{"formula": "Mg2AuI5", "sg": "C2/m", "xc": "HSE06", "theoretical smallest direct gap [eV]": 3.48}
{"formula": "Bi2O2(SO4)", "sg": "C2/c", "xc": "HSE06", "theoretical smallest direct gap [eV]": 4.48, "theoretical band gap with SOC [eV]": 3.56, "density [g/cm3]": 7.59, "energy relative to the most stable decomposition products [meV per atom]": -21}
{"formula": "CsYTiNbO6F", "sg": "P21", "xc": "HSE06", "theoretical smallest direct gap [eV]": 4.86, "theoretical band gap with SOC [eV]": 4.86, "density [g/cm3]": 4.90, "energy relative to the most stable decomposition products [meV per atom]": 47}
{"formula": "AsKSn", "sg": "P63mc, no. 186", "xc": "HSE06", "theoretical smallest direct gap [eV]": 0.85, "theoretical band gap with SOC [eV]": 0.79, "measured": "optical gap = 0.65 eV (from a Tauc plot for an indirect gap, at an unstated temperature, by diffuse reflectance)"}